Li2TaNbO6 in R-3 (+1% biaxial strain in the (0001) plane) was studied in PET-MAD-S 1.6 (machine-learned potential), where its strain energy per atom equals 1.505 meV/atom and its mean in-plane stress σ∥ (positive = tensile) equals 2.282 GPa.
MgGe2ZrO5 in P3m1 (+0.75% (0001) biaxial strain) was studied in r²SCAN, where its directionally averaged hole effective mass (harmonic mean) equals 4.176 m₀.
beta-tridymite SiO2 in P63/mmc (+0.8% biaxial strain in the (10-10) plane) was studied in PBE+D3(BJ) (remark: doubtful), where its directionally averaged hole effective mass (harmonic mean) equals 1.463 m₀.
Within GGA-PBE, SiC in P63mc (+1.6% (0001) biaxial strain) is found to have an out-of-plane strain normal to (0001) of -0.292 %.
ordered In0.5Al0.5P0.5As0.5 in Pmm2 was studied in PBE0@PBE, where its theoretical band gap equals 2.43 eV.
ordered Ba0.5Ca0.5SnO3 in P4/mmm was studied in GGA-PBEsol, where its enthalpy of formation equals -2.25 eV per atom.
Experimentally, unstrained HfO2 (P21/c) has a volume of 11.53 Å³/atom (diffraction). HfO2 in Pca21 (+0.8% biaxial strain in the (010) plane) was studied in GGA-PBEsol, where its atomic volume equals 11.0 Å^3/atom.
ordered Ba0.25Ca0.75 in Fm-3m was studied in GGA-PBE, where its longitudinal sound velocity vl (polycrystalline) equals 3.437 km s⁻¹, its aggregate shear-wave velocity VS equals 1.911 km s⁻¹ and its elastic Debye temperature θD equals 178.8 K.